Q: What does r²SCAN give for Pd1 Si2 Sn1 Sr1 (space group I4mm)?
A: The atomic volume is 21.3 A^3/atom.

Task: estimate the r2SCAN+rVV10 result for C6H6N6O3 (space group P21/m).
Answer: atomic volume 9.9 A^3/atom
When C6H6N6O3 (P21/m) is measured, the volume is 10.78 Å³/atom (293 K, diffraction).

Task: estimate the r²SCAN result for Ga3 Sc1 Ti5 (space group P63/mcm).
Answer: atomic volume 16.8 A^3/atom

Q: What does r²SCAN give for Ga7 La2 Zn1 (space group P-4m2)?
A: The atomic volume is 20.1 A^3/atom.

Q: What does r2SCAN+rVV10 give for C8H4IMnO3 (space group P212121)?
A: The atomic volume is 13.2 A^3/atom.

Task: estimate the r²SCAN result for Hg1 K4 Np3 O12 (space group Im-3m).
Answer: atomic volume 15.6 A^3/atom

Task: estimate the r²SCAN result for V8Cr2Mn (space group C2/m).
Answer: atomic volume 12.6 A^3/atom

Q: What does r²SCAN give for La1 Rh4 Si4 Y1 (space group P4/mmm)?
A: The atomic volume is 16.9 A^3/atom.

Q: What does r2SCAN+U+rVV10 give for Br8 Cu3 Ni1 (space group C2/m)?
A: The atomic volume is 24.3 A^3/atom.

Task: estimate the r2SCAN+U result for Fr4 Np3 O17 Si4 (space group C2/m).
Answer: atomic volume 18.0 A^3/atom

Task: estimate the r²SCAN result for Cu3 Pd4 Y1 (space group P4/mmm).
Answer: atomic volume 15.0 A^3/atom

Q: What does r2SCAN+rVV10 give for Ce1 Rb1 S4 Si1 (space group P21)?
A: The atomic volume is 26.3 A^3/atom.